Calculated properties

scheelite-type lithium gadolinium fluoride
functional: DFT-PBEsol
formation energy per atom: -3.72 eV atom⁻¹

orthorhombic strontium tetraborate (Pmn21)
functional: DFT-PBE
formation energy per atom: -2.59 eV atom⁻¹
lab value: formation enthalpy = -3332.6 kJ/mol (orthorhombic, 298 K)

cubic CeIn3 (Pm-3m)
functional: B3LYP
length of lattice vector a: 4.819 Å
lab value: a = 4.69 Å (single crystal, powder X-ray diffraction)

rhombohedral Sr3Cr2O8 (R-3m)
functional: revPBE
site-resolved spin magnetic moment of Cr: 0.74 μ_B

L12 scandium trialuminide
functional: LAK
average volume per atom: 17.2 Å3/atom

hexagonal uranium diboride (P6/mmm)
functional: r2SCANh
average volume per atom: 11.1 Å3/atom
lab value: volume = 11.28 Å³/atom (diffraction)

half-Heusler hafnium nickel tin (F-43m)
functional: DFT-PBEsol
average volume per atom: 18.3 Å3/atom
lab value: volume = 18.77 Å³/atom (diffraction)

RTA (rubidium titanyl arsenate)
functional: HSE06+D3
clamped-ion dielectric permittivity ε(∞): 3.32

trigonal Mn4Nb2O9 (P-3c1)
functional: RPBE
calculated direct band gap: 1.65 eV

B2 rhodium aluminide (Pm-3m)
functional: DFT-HSE06
formation energy per atom: -1.34 eV atom⁻¹
lab value: formation enthalpy = -212.7 kJ/mol (powder, direct synthesis calorimetry)

MnGeP2 (I-42d)
functional: DFT-PBEsol
formation energy per atom: -0.02 eV atom⁻¹

monoclinic calcium tetraborate (P21/c)
functional: DFT-PBEsol
formation energy per atom: -2.69 eV atom⁻¹
lab value: formation enthalpy = -3360.3 kJ/mol (single crystal, 298 K)

Li3NiCoMnO6 (C2)
functional: HSEsol
remark: without LO-TO splitting
highest Γ-point phonon frequency: 646 cm⁻¹

CuAu-I-type platinum manganese
functional: DFT (LDA)
remark: in its own antiferromagnetic order
magnetic moment: 0.00 μB per atom

cubic Cu3CdTi4O12 (Im-3)
functional: revPBE
remark: in its own antiferromagnetic order
magnetic moment: 0.00 μB per atom

orthorhombic calcium zirconate (Pnma)
functional: BLYP
shear modulus (isotropic average): 85.0 GPa
polycrystalline Young's modulus E: 213 GPa
ν_iso: 0.254
c11: 275 GPa
c12: 80.1 GPa
c13: 99.6 GPa
lab value: Young's modulus = 180 GPa (ceramic)

rhombohedral scandium chloride (R-3)
functional: AM05
remark: it relaxed far from the starting structure
average volume per atom: 42.1 Å3/atom
lab value: volume = 26.11 Å³/atom (293 K, diffraction)

Ba3GeS5 (Pnma)
functional: r2SCAN0
formation energy per atom: -1.96 eV atom⁻¹

YFe3 (R-3m)
functional: r2SCAN+D3
average volume per atom: 15.5 Å3/atom

NaCl-type lanthanum nitride
functional: DFT (LDA)
longitudinal sound speed cl: 5.67 km/s
transverse elastic wave velocity: 3.14 km/s
Debye temperature (ΘD): 399 K
lab value: Debye temperature = 300 K (B1, calorimetric, computed per mole of metal atoms, not per mole of all atoms, low-temperature specific heat)

orthorhombic cesium hydroxide (Cmc21)
functional: DFT-r2SCAN
b lattice parameter: 11.447 Å
c: 4.505 Å

pyrite-type manganese disulfide
functional: DFT (LDA)
shear modulus (isotropic average): 108 GPa
polycrystalline Young's modulus E: 268 GPa
ν_iso: 0.247
c11: 403 GPa
c12: 62.9 GPa
c13: 62.9 GPa

orthorhombic calcium stannate (Pnma)
functional: vdW-DF3-opt2
formation energy per atom: -2.46 eV atom⁻¹

hcp thulium
functional: HSEsol
remark: 4f moments left out
site-resolved spin magnetic moment of Tm: 0.36 μ_B
lab value: ordered moment = 7 μB (hexagonal, for Tm, neutron diffraction)

BeAl2O4 (Pnma)
functional: DFT-r2SCAN
average volume per atom: 8.1 Å3/atom
lab value: volume = 8.14 Å³/atom (diffraction)

triclinic K2Mn(SO4)2·2H2O (P-1)
functional: optB86b-vdW
average volume per atom: 11.8 Å3/atom
lab value: volume = 11.94 Å³/atom (diffraction)

spinel iron chromium sulfide
functional: revPBE
longitudinal sound speed cl: 5.82 km/s
transverse elastic wave velocity: 3.20 km/s
Debye temperature (ΘD): 407 K
lab value: Debye temperature = 250 K (cubic spinel, Moessbauer Debye temperature, Moessbauer spectroscopy)

wulfenite (lead molybdate)
functional: vdW-DF-cx
c33: 95.4 GPa
c44: 26.7 GPa
c66: 41.5 GPa
lab value: C33 = 92 GPa (wulfenite, 298 K), C44 = 26.7 GPa (single crystal), C66 = 33.7 GPa (single crystal)

orthorhombic sodium manganese trifluoride (Pnma)
functional: r2SCAN+rVV10
calculated direct band gap: 3.19 eV

CdCl2-type nickel chloride
functional: LAK
calculated bandgap: 2.75 eV
lab value: band gap = 4.7 eV

MnBr2 (P-3m1)
functional: RPBE
average volume per atom: 35.5 Å3/atom

B2 MgAg (Pm-3m)
functional: DFT-r2SCAN
shear modulus (isotropic average): 32.2 GPa
polycrystalline Young's modulus E: 83.9 GPa
ν_iso: 0.303
c11: 90.0 GPa
c12: 61.2 GPa
c13: 61.2 GPa
lab value: C11 = 83.8 GPa (beta', single crystal, 300 K), C12 = 56.35 GPa (single crystal, 300 K, ultrasonic pulse-echo)